DFT results

compound; symmetry; system; method; remark; result; observed
ZrGa2-type Al₂Ti; -; +0.75% uniaxial strain along [001]; PET-OMat-S (machine-learned potential); -; lowest q = 0 optical phonon frequency ν_opt (minus sign if imaginary) 207.1 cm⁻¹; -
BZrN₂Cl; I-4m2; -; DFT (LDA); -; "lowest q = 0 optical phonon frequency ν_opt (minus sign if imaginary) 172.8 cm⁻¹; average ε∞ 6.645; long-wavelength refractive index n∞ averaged over polarisation directions 2.578; ne − no 0.029"; -
rutile SnO₂; -; +1.5% uniaxial strain along [001]; CHGNet 0.3.0+D3(BJ) (machine-learned potential); -; lowest q = 0 optical phonon frequency ν_opt (minus sign if imaginary) 85.29 cm⁻¹; -
TiO₂; P3₂21; +1.6% biaxial strain in the (0001) plane, other dimensions held; PET-OMAD-S (machine-learned potential); -; lowest q = 0 optical phonon frequency ν_opt (minus sign if imaginary) 70.30 cm⁻¹; -
MgSrTe₄; P2₁/c; -; DFT (PBE); -; lowest q = 0 optical phonon frequency ν_opt (minus sign if imaginary) 20.12 cm⁻¹; -
GeSSe; P3m1; -; optB88-vdW; -; lowest q = 0 optical phonon frequency ν_opt (minus sign if imaginary) 138.5 cm⁻¹; -
2H-AlP; -; +1% biaxial strain in the (0001) plane; MACE-MPA-0 (machine-learned potential); -; lowest q = 0 optical phonon frequency ν_opt (minus sign if imaginary) 109.6 cm⁻¹; -
RuMo; P4/mmm; -; DFT (PBE); -; lowest q = 0 optical phonon frequency ν_opt (minus sign if imaginary) 147.4 cm⁻¹; -
Hf₂SrBaO₆; Fm-3m; -; DFT (PBEsol); -; "lowest q = 0 optical phonon frequency ν_opt (minus sign if imaginary) -127.5 cm⁻¹; average ε∞ 4.581; long-wavelength refractive index n∞ averaged over polarisation directions 2.140; ne − no 0.000"; -
GaIn₃; Cmmm; -; PET-OMat-S (machine-learned potential); -; lowest q = 0 optical phonon frequency ν_opt (minus sign if imaginary) 27.79 cm⁻¹; -
Ga2Al2PSb3; P-4m2; -; MACE-MPA-0 (machine-learned potential); -; lowest q = 0 optical phonon frequency ν_opt (minus sign if imaginary) 57.26 cm⁻¹; -
AuAg3Sn4; P2/m; -; SevenNet-l3i5 (machine-learned potential); -; lowest q = 0 optical phonon frequency ν_opt (minus sign if imaginary) 22.30 cm⁻¹; -
Rh₂S₃; R-3c; at 3 GPa; MACE-MPA-0 (machine-learned potential); -; lowest q = 0 optical phonon frequency ν_opt (minus sign if imaginary) 95.68 cm⁻¹; -
CuAu-ordered GaAlN₂; -; -; DFT (PBE); -; "lowest q = 0 optical phonon frequency ν_opt (minus sign if imaginary) 249.9 cm⁻¹; average ε∞ 5.227; long-wavelength refractive index n∞ averaged over polarisation directions 2.286; ne − no -0.007"; Al0.5Ga0.5N (alloy, P63mc): electronic permittivity 4.4 (film, in the basal plane, infrared ellipsometry)
SnSi3Ge4; P-4m2; -0.8% uniaxial strain along [001]; DFT (r2SCAN); -; lowest q = 0 optical phonon frequency ν_opt (minus sign if imaginary) 62.20 cm⁻¹; -
WS₂; P6₃/mmc; on the lattice of WSe2; DFT (LDA); -; lowest q = 0 optical phonon frequency ν_opt (minus sign if imaginary) 15.28 cm⁻¹; -
YAlO3; R32; +1.2% uniaxial strain along [1-100]; MACE-MPA-0 (machine-learned potential); -; lowest q = 0 optical phonon frequency ν_opt (minus sign if imaginary) 127.0 cm⁻¹; -
TaTiSi₂; Pmmm; on the lattice of TiVSi2; DFT (PBE); -; lowest q = 0 optical phonon frequency ν_opt (minus sign if imaginary) 71.06 cm⁻¹; -
Mg₃Sb₂; P-3m1; +1.6% uniaxial strain along [0001]; DFT (PBEsol); -; lowest q = 0 optical phonon frequency ν_opt (minus sign if imaginary) 74.48 cm⁻¹; -
SiGe; R3m; -0.5% biaxial strain in the (0001) plane; DFT (PBE); -; lowest q = 0 optical phonon frequency ν_opt (minus sign if imaginary) 85.87 cm⁻¹; -
zinc-blende BP; -; -3% uniaxial strain along [111]; DFT (PBEsol); -; "lowest q = 0 optical phonon frequency ν_opt (minus sign if imaginary) 817.9 cm⁻¹; average ε∞ 9.365"; unstrained BP (zinc-blende, F-43m): electronic permittivity 8.2
Hf3Zr; Pmm2; -1.2% biaxial strain in the (010) plane; PET-OMat-S (machine-learned potential); -; lowest q = 0 optical phonon frequency ν_opt (minus sign if imaginary) 68.01 cm⁻¹; -
Ga₃AlP₄; P-43m; -; PET-OMAD-S (machine-learned potential); -; lowest q = 0 optical phonon frequency ν_opt (minus sign if imaginary) 92.57 cm⁻¹; -
HgCd₂SSe₂; I-4m2; -; revPBE+D3(BJ); -; lowest q = 0 optical phonon frequency ν_opt (minus sign if imaginary) 16.90 cm⁻¹; -
Al₄PAs₃; Amm2; -; PET-MAD-S 1.6 (machine-learned potential); -; lowest q = 0 optical phonon frequency ν_opt (minus sign if imaginary) 75.91 cm⁻¹; -
Sn₆SSe₃Te₂; P3m1; -; MACE-MPA-0 (machine-learned potential); -; lowest q = 0 optical phonon frequency ν_opt (minus sign if imaginary) 29.64 cm⁻¹; -
Zn₄MgO₅; C2/m; -1.5% biaxial strain in the (001) plane; DFT (r2SCAN); -; "lowest q = 0 optical phonon frequency ν_opt (minus sign if imaginary) 132.0 cm⁻¹; average ε∞ 4.307; long-wavelength refractive index n∞ averaged over polarisation directions 2.075"; -
Zn₂SeTe; P3m1; -; PET-OMat-S+D3(BJ) (machine-learned potential); -; lowest q = 0 optical phonon frequency ν_opt (minus sign if imaginary) 37.49 cm⁻¹; -
Pt₃Nb₅Si₈; Pm; -; PET-OMAD-S (machine-learned potential); -; lowest q = 0 optical phonon frequency ν_opt (minus sign if imaginary) 56.62 cm⁻¹; -
β-MoGe₂; I4/mmm; -1% biaxial strain in the (001) plane; PET-MAD-S 1.6 (machine-learned potential); -; lowest q = 0 optical phonon frequency ν_opt (minus sign if imaginary) 189.5 cm⁻¹; -
CaB₆; Pm-3m; on the lattice of LaB6; PBEsol+SOC; doubtful: differences from other cells or methods may come from unequal k-meshes, smearings or other settings; lowest q = 0 optical phonon frequency ν_opt (minus sign if imaginary) 119.4 cm⁻¹; -
Al6PAs5; P3m1; -; GFN1-xTB (tight binding); -; lowest q = 0 optical phonon frequency ν_opt (minus sign if imaginary) 36.59 cm⁻¹; -